Simulation summary

Calculations on MoSn2Se3Te3 (P3m1) with rev-vdW-DF2 yield a formation energy from the elements of -0.17 eV atom⁻¹. When unstrained LaScO3 (Pnma) is measured, the band gap is 6.0 eV (onset of optical conductivity). Calculations on LaScO3 (Imma) (in the unit cell of LaYO3) with r2SCAN-L (remark: doubtful: the cell isn't fully relaxed) yield a calculated Eg (direct) of 3.711 eV. Calculations on YbNiIn5 (P4/mmm) with MACE-MPA-0 (machine-learned potential) yield an elastic tensor component C44 of 24.17 GPa, a ν (Hill average) of 0.284, a longitudinal sound speed in the polycrystalline material of 3.292 km/s, an isotropic aggregate VS of 1.808 km/s and a Debye characteristic temperature from elastic data of 210.1 K. Calculations on SnVS2Se2 (P-6m2) with HSE yield a calculated energy gap of 0.00 eV. With SevenNet-l3i5 (machine-learned potential), we obtain for Ni3Pt9Al4 (Amm2) an incompressibility of 209 GPa. Calculations on MoSe2 (C2/m) (+1.5% biaxial strain in the (100) plane) with r2SCAN+rVV10 yield a distance from molybdenum to the furthest atom in its first coordination sphere of 2.834 Å and a strain perpendicular to the (100) plane of -2.372 %. Calculations on ZnN4H8Cl2 (C2/m) with GGA-PBEsol yield a 50th-percentile optical transition energy of 9.630 eV. Calculations on Li2C2N2SeS (Pm) with HLE16 (remark: doubtful) yield a hole effective mass mh* harmonically averaged over directions of 2.148 m_0. With HSE06+D3, we obtain for AlPGeS (P3m1) an incompressibility of 32 GPa. With r²SCAN, we obtain for Ru4LiGaGe2 (P4/mmm) an electronic density of states near the Fermi level (within about 0.2 eV) of 0.830 states/eV per atom. Calculations on C26H26S2 (P-1) (under 1 GPa) with mTASK (remark: doubtful) yield a CBM effective mass of 3.71 m_0. With MS1, we obtain for C2Cl6Br5SeTa (Cmc21) a calculated energy gap of 2.09 eV. With GGA-PBEsol, we obtain for HfPt6Ge6 (P6/mmm) a lowest zone-centre optic mode frequency (negative when imaginary) of -91.82 1/cm. With HSE, we obtain for Li2InGaTe4 (I-42m) (remark: doubtful: it includes the strain energy of another functional's geometry) a formation energy from the elements of -0.75 eV atom⁻¹. With r2SCAN+rVV10, we obtain for MnGeO2 (Cmc21) (+2% biaxial strain parallel to (010)) a mean atomic volume of 13.5 Å³ per atom. Calculations on CdCr2VO6 (R3) (R3 site ordering, fraction of unlike pairs = 100%) with r²SCAN yield a mean atomic volume of 10.4 Å³ per atom. As measured, Fe0.2Ni0.8 (alloy, fcc, Fm-3m) has a density of 8.65 g/cm³ (298 K). With GGA-PBEsol, we obtain for FeNi4 (I4/m) a calculated density of 9.154 g/cm³, a mean nearest-neighbor separation of 2.456 Å, a cell parameter a of 5.502 Å, a cell parameter along the c axis of 3.483 Å and a mean distance d_avg of the 12 nearest atoms from the Fe site of 2.462 Å. With MACE-MPA-0 (machine-learned potential), we obtain for Fe3Co (Immm) (+3% biaxial strain parallel to (010)) a mean atomic volume of 12.2 Å³ per atom. Calculations on LuSbO4 (I41/amd) with r²SCAN yield a mean atomic volume of 14.2 Å³ per atom. As measured, CuInS2 (I-42d) has a volume of 21.22 Å³/atom (diffraction). With HSE03, we obtain for roquesite (CuInS2) a mean atomic volume of 21.6 Å³ per atom. Calculations on CaCoNiGe2 (I-4m2) (-3% biaxial strain in the (001) plane) with GGA-PBEsol yield a mean atomic volume of 15.5 Å³ per atom. Experimentally, SiO2 (P41212) has a bulk modulus of 11.5 GPa (α-cristobalite (cristobalite I)). Calculations on alpha-cristobalite SiO2 (P41212) with rigid-ion Morse (force field) yield an incompressibility of 17 GPa. Calculations on V2PdPtGe2 (Pmc21) with GGA-PBEsol (remark: not the ground state) yield a magnetization M of 0.32 μ_B/atom. Calculations on Rh3Ir5 (I-4m2) with GGA-PBEsol yield a mean atomic volume of 13.9 Å³ per atom.